formula & space group & case & method & remark & result & measured \\
\hline
La6BiO12 & R-3 & neutral Bi vacancy (V_Bi), Bi-rich limit & r2SCAN & - & formation energy without structural relaxation 11.38 eV; ΔM_net 1 μ_B & - \\
SrZrO3 & Pnma & Cr on Zr's site, in the growth that favours it most & r²SCAN with HSE06 band edges & - & charge-state +2 formation energy (EF at the VB maximum) -2.33 eV; charge-state +1 formation energy (EF at the VB maximum) -1.00 eV; charge-state 0 formation energy (EF at the VB maximum) 0.67 eV; charge-state -1 formation energy (EF at the VB maximum) 2.88 eV & - \\
Mg3P2 (magnesium phosphide) & Ia-3 & (211) surface plane, terminated by a half-occupied layer of Mg2P2, with MgP beneath, from the bulk band edges & r2SCAN & - & IP 5.62 eV & - \\
quartz (silica) & P3_221 & complex formed by a F-for-O substitution and a H interstitial defect (F_O–H_i) & PBE0 & - & E_bind (positive if bound) for (F_O–H_i)^{+2} formed from F_O^{+1} + H_i^{+1} -0.65 eV; E_bind (positive if bound) for (F_O–H_i)^{0} formed from F_O^{+1} + H_i^{-1} 3.65 eV; E_bind (positive if bound) for (F_O–H_i)^{-2} formed from F_O^{-1} + H_i^{-1} -0.55 eV & - \\
ZnTe (zinc telluride) & - & Mo interstitial defect (Mo_i) & r²SCAN+rVV10 with HSE06 band edges & - & (+3/+2) defect level above the top of the valence band 0.15 eV; (+3/+2) defect level below the bottom of the conduction band 2.17 eV; (+2/+1) defect level above the top of the valence band 0.69 eV; (+2/+1) defect level below the bottom of the conduction band 1.63 eV; (+1/0) defect level above the top of the valence band 1.29 eV; (+1/0) defect level below the bottom of the conduction band 1.03 eV & - \\
K2(H6TeO6)(SeO4) (potassium selenate tellurate) & C2/c & (111) surface plane, KH2-terminated, with K beneath & r2SCAN & - & K surface-atom displacement along the outward normal, referenced to the slab center -0.52 Å & - \\
Sr2RhSbO6 & P2_1/c & N-for-O substitution (N_O), 4e site (0.32, 0.01, 0.26) & HSE06 & - & (0/-1) defect level above the top of the valence band 1.56 eV; (0/-1) defect level below the bottom of the conduction band 0.47 eV & - \\
(10-10)-oriented SrCa8Sb6 surface & R-3 & SrCa8Sb6-terminated, with SrCa8Sb6 beneath, from the bulk band edges & r²SCAN+rVV10 & - & electron affinity χ 2.63 eV & - \\
GdB2 & P6/mmm & (10-10) surface, ending in Gd over B and, on the other side, ending in B over B & r2SCAN & - & mean specific surface energy 2.22 J m-2; mean tensile surface stress τ (in-plane average) 1.9 N/m & - \\
TaRuAs & F-43m & N-for-As substitution (N_As), defect formation energy minimized over growth conditions & r²SCAN with HSE06 band edges & further charges may be stable & charge-state -4 formation energy (EF at the VB maximum) 10.10 eV & - \\
type-I clathrate Si & Pm-3n & (100) surface, ending in 2 Si over 4 Si, from the bulk band edges & HSE06 & - & electron affinity χ 3.83 eV & Si (Fd-3m): electron affinity 3.83 eV ((100) face, angle-resolved UPS) \\
(01-1)-oriented PtPS4 surface & P-1 & S-terminated, with S and 2 S beneath & r²SCAN+rVV10 & - & mean of the two principal surface stresses (tension positive) 0.1 N/m & - \\